Calculated properties

LDA (VWN) predicts that TiTaFeCo [F-43m] (-3% biaxial strain in the (001) plane, other dimensions held) has a calculated band gap of 0.00 eV. SG4 gives Ti2Ta3V3 [Immm] (on the lattice of Ti2Ta3Nb3) a density of electronic states g(E) within roughly 0.2 eV on either side of the Fermi level of 1.701 states/eV per atom. r²SCAN predicts that RuCo3GeSi3 [R3] (remark: doubtful: it includes the strain energy of another functional's geometry) has an E$_{form}$ of -0.40 eV per atom. GGA-PBEsol predicts that LaRhPdSbAs [P4/nmm, tetragonal] (biaxial ε$_∥$ = -3%, (001) plane) has an elastic strain energy of 19.99 meV per atom and an average in-plane normal stress (+ tensile, − compressive) of -4.876 GPa. PET-OMat-S (machine-learned potential) predicts that ScTiNi [P$\bar{6}$2m, hexagonal] has a mean atomic volume of 16.9 Å^3/atom. r2SCAN+rVV10 gives AlGa5N5As [P3m1] (at 6 GPa) (remark: doubtful: the k-mesh, or the interpolation on it, may be too coarse) a density of electronic states g(E) within roughly 0.4 eV on either side of the Fermi level of 0.088 states/eV per atom. r²SCAN gives Ta$_5$WCo$_4$ [P4/mmm, tetragonal] (3 GPa) a density of electronic states g(E) within roughly 0.2 eV on either side of the Fermi level of 1.025 states/eV per atom. GGA-PBEsol gives Ta$_4$CrFe$_3$ [I4/mmm, tetragonal] (50% unlike-species pairs, I4/mmm ordering) a density of 14.07 g/cc, an avg. NN distance r$_{NN}$ of 2.621 angstrom, a length of lattice vector a of 4.282 angstrom and a lattice constant c of 24.29 angstrom. r²SCAN predicts that Ga$_8$Si$_3$GeO$_4$ [C2, monoclinic] (biaxial ε$_∥$ = +1.5%, (100) plane) has a mean atomic volume of 17.0 Å^3/atom. r²SCAN gives InBP$_2$ [P3m1, trigonal] (biaxial ε$_∥$ = +1.5%, (0001) plane) a density of electronic states g(E) within roughly 0.2 eV on either side of the Fermi level of 0.067 states/eV per atom, an elastic strain energy of 4.004 meV per atom and an average in-plane normal stress (+ tensile, − compressive) of 2.502 GPa. HSE gives Mg$_3$Al$_2$S$_6$ [R3, rhombohedral] (using the Mg$_3$Al$_2$Se$_6$ cell parameters) an incompressibility of 28 GPa. rVV10 predicts that FeSn$_2$C$_6$P$_6$ [P$\bar{3}$1m, trigonal] has a lowest Γ-point phonon frequency excluding acoustic modes (imaginary reported as negative) of 19.20 cm⁻¹. revPBE0 predicts that InScGe$_2$O$_7$ [C2/m, monoclinic] has a calculated smallest valence-to-conduction band gap at the same k-point of 5.595 eV and a median optical excitation energy of 11.66 eV. LDA gives Mn3Ga [P63/mmc] a mean atomic volume of 10.9 Å^3/atom. r²SCAN predicts that RbGaHf2O6 [P4/mmm] (+3% biaxial strain in the (110) plane) has a length of lattice vector a of 6.012 angstrom, a lattice constant c of 4.164 angstrom, a density of 6.716 g/cc, an avg. NN distance r$_{NN}$ of 2.091 angstrom, a minimum first-shell distance around Ga of 1.896 angstrom and a longest Ga bond length in the first coordination shell of 1.941 angstrom. GGA-PBEsol gives Ba$_2$ZrPdO$_6$ [Fm$\bar{3}$m, cubic] a modulus of rigidity (Hill average) of 97.22 GPa, a Hill-averaged Young's modulus of 243.8 GPa, a c$_{11}$ of 324.3 GPa, a c$_{12}$ of 85.41 GPa and a c$_{44}$ of 84.69 GPa. MS0 predicts that V2Pt3S4Se6 [P3m1] has a largest local spin magnetic moment μ$_{spin}$ of 1.540 Bohr magnetons. r²SCAN predicts that Pt$_4$Ni$_4$Ga [I4/mmm, tetragonal] has a c$_{13}$ of 181.4 GPa, a c$_{33}$ of 314.1 GPa, a c$_{44}$ of 122.1 GPa, a largest local spin magnetic moment μ$_{spin}$ of 0.782 Bohr magnetons, a ν$_H$ of 0.322 and a longitudinal sound speed in the polycrystalline material of 4.773 km/s. PET-OMat-S (machine-learned potential) predicts that Pb$_6$CdS$_7$ [I4/mmm, tetragonal] has an incompressibility of 42 GPa. GGA-PBEsol gives Ti$_6$RuPd [Pm$\bar{3}$, cubic] an E$_{form}$ of -0.32 eV per atom. r²SCAN gives Mn$_2$ZrCSi [Cmcm, orthorhombic] (FM) an E$_{form}$ of -0.50 eV per atom. OFR2 gives ReIr3 [P63/mmc] (remark: doubtful) a density of electronic states g(E) within roughly 0.2 eV on either side of the Fermi level of 0.797 states/eV per atom. r2SCAN+rVV10 gives C$_7$H$_7$NO$_3$S [P$\bar{1}$, triclinic] an E$_{form}$ of -0.17 eV per atom. r²SCAN gives Cs$_6$TaNbSe$_8$ [P$\bar{4}$3m, cubic] an E$_{form}$ of -1.35 eV per atom. HSE gives NiIn$_4$ [Im$\bar{3}$m, cubic] (remark: doubtful) a density of electronic states g(E) within roughly 0.2 eV on either side of the Fermi level of 0.458 states/eV per atom. When unstrained Tl2GeSe3 (triclinic, P-1) is measured, the band gap is 1.7 eV. GLLB-SC gives Tl2GeSe3 [P-1] (+0.75% biaxial strain in the (001) plane) a calculated smallest valence-to-conduction band gap at the same k-point of 2.308 eV. When C18H10Cl2O2S2 (P-1) at ambient pressure is measured, the optical gap is 2.08 eV (295 K, optical spectroscopy). r2SCANh predicts that C18H10Cl2O2S2 [P-1] (at 1 GPa) has a calculated smallest valence-to-conduction band gap at the same k-point of 1.953 eV. PET-OMAD-S (machine-learned potential) predicts that Ba$_2$Au$_3$Se$_2$Te$_2$ [I4/mmm, tetragonal] has a mean atomic volume of 30.1 Å^3/atom. PET-OMAD-S (machine-learned potential) gives Ta$_3$Si$_4$Ge$_2$ [C2, monoclinic] a modulus of rigidity (Hill average) of 120.8 GPa, a Hill-averaged Young's modulus of 294.1 GPa, a ν$_H$ of 0.217, a longitudinal sound speed in the polycrystalline material of 5.791 km/s, a shear sound speed (polycrystalline) of 3.481 km/s and a Debye temperature (elastic) of 466.7 K. LDA gives Pb4H6Cl10Si4 [P-1] (at 4.5 GPa) a harmonic average of the effective mass of holes over crystal directions of 0.636 m_e. RPA@PBEsol gives TiAl3-type VPd$_3$ (remark: not the ground state; doubtful: it includes the strain energy of another functional's geometry) an E$_{form}$ of -0.31 eV per atom. r²SCAN gives Zn$_2$Si$_2$PSb$_2$As [C2, monoclinic] (biaxial ε$_∥$ = +3%, (001) plane) a calculated band gap of 0.48 eV.